Simulation summary

Compound  Symmetry  Case  Functional  Remark  Result  measured
rock-salt InTe  -  under 4.5 GPa  PBE  -  average DOS within approximately ±0.2 eV of the Fermi level 0.444 states/eV per atom  -
Au2N3I  R-3m  -  PBEsol  -  volume per atom 16.5 Å3/atom  -
tetragonal Be12Pt  I4/mmm  +1.5% uniaxial deformation along [001]  r2SCAN  -  average DOS within approximately ±0.4 eV of the Fermi level 0.142 states/eV per atom; strain-induced change in total energy 1.913 meV/atom; longitudinal stress in uniaxial tension (+) or compression (−) 4.642 GPa  -
hexagonal NbWCo4  P-6m2  -  PBEsol  -  average DOS within approximately ±0.4 eV of the Fermi level 1.487 states/eV per atom  -
LaYO3  R-3c  -  PBE  -  mh* (harmonic average over directions) 0.958 m0  -
tetragonal Sr2InNbO6  P4/mmm  -  PBE  -  computed VBM–CBM gap 0.20 eV  -
hexagonal Li2PbSi  P63/mmc  under 0.5 GPa  LAK  -  computed VBM–CBM gap 0.00 eV  -
GeBiSbTe4  -  two-dimensional structure  r2SCAN  doubtful  VBM depth below vacuum 5.32 eV  -
cubic KMnH3  Pm-3m  spin polarization neglected  r2SCAN  doubtful: it includes the strain energy of another functional's geometry  energy relative to the FM-initialized state 2269 meV per Mn atom  -
Sc3InAlN5  Cm  +2.4% biaxial strain in the (100) plane  PBE  -  conduction-band effective mass 0.51 m0  -
MoZrSe4  -  two-dimensional structure  PET-MAD-S 1.6 (machine-learned potential)  -  E_f -1.00 eV per atom  -
rock-salt ZnS  Fm-3m  -  LDA  -  volume per atom 15.3 Å3/atom  ZnS (16-layer polytype, P63mc): volume 19.78 Å³/atom (diffraction)
Al3PAs2  Imm2  -  PET-MAD-S 1.6 (machine-learned potential)  -  lowest zone-center optical phonon frequency (negative if imaginary) 100.8 cm-1  -
graphite (C)  P63/mmc  -  LDA  without LO-TO splitting  highest phonon wavenumber at q = 0 (without LO–TO splitting) 1610 cm-1  highest zone-centre phonon 1588 cm⁻¹ (graphite, E1u infrared-active mode, infrared spectroscopy)
tetragonal KInZr2O6  P4/mmm  under 5 GPa  r2SCAN  -  computed VBM–CBM gap 0.48 eV  -
ordered AlTe0.25Se0.5S0.25  -  two-dimensional structure, uniaxial strain of +4% in the sheet plane, transverse to the shortest primitive vector  PBE+D3(BJ)  doubtful  VBM depth below vacuum 5.30 eV  -
trigonal ordered Cd0.5Hg0.5MnS2  P3m1  -  r2SCAN  not the ground state  E_f -0.79 eV per atom  -
rhombohedral ordered ZnSn0.5Ge0.5O3  R3  -  PBE  doubtful  mh* (harmonic average over directions) 2.499 m0  -
Ta2WMo2  Fmmm  +3% biaxial strain in the (001) plane, other dimensions held  PBE  -  average DOS within approximately ±0.2 eV of the Fermi level 0.588 states/eV per atom  -
hexagonal TaNb2CN2  P-6m2  -  PBEsol  -  volume per atom 10.8 Å3/atom  -
monoclinic ordered GaP0.375As0.625  P2  -1.5% uniaxial deformation along [100]  PBEsol  -  conduction-band effective mass 0.06 m0  -
monoclinic PtRuNi2Si4  Pm  -  PBEsol  -  average DOS within approximately ±0.2 eV of the Fermi level 0.334 states/eV per atom  -
hexagonal GaN  P63/mmc  -  GFN1-xTB (tight binding)  -  volume per atom 11.3 Å3/atom  GaN (P63mc): volume 11.52 Å³/atom (diffraction)
tetragonal LiCu2P2  I4/mmm  -  PBE+D3(BJ)  -  average DOS within approximately ±0.2 eV of the Fermi level 0.187 states/eV per atom  -